DFT results

As measured, LaH2 (Fm-3m) has a plasma energy of 3.88 eV (film, ellipsometry). r2SCAN predicts that fluorite-type LaH2 in Fm-3m (ε_biax = +2% in the (110) plane) has a density of states within about 0.2 eV of the Fermi level of 0.314 states/eV per atom, a mean Fermi velocity of 5.220 10⁵ m/s, a Drude plasma energy (mean over directions) of 3.889 eV, a resistivity times mean free path, ρλ (mean over directions) of 17.72 10⁻¹⁶ Ω m², an energy relative to the unstrained cell of 5.182 meV/atom and a mean in-plane stress, positive in tension of 2.643 GPa.

PBEsol+SOC gives HfPdTe4 in P-3m1 a density of states within about 0.2 eV of the Fermi level of 0.452 states/eV per atom.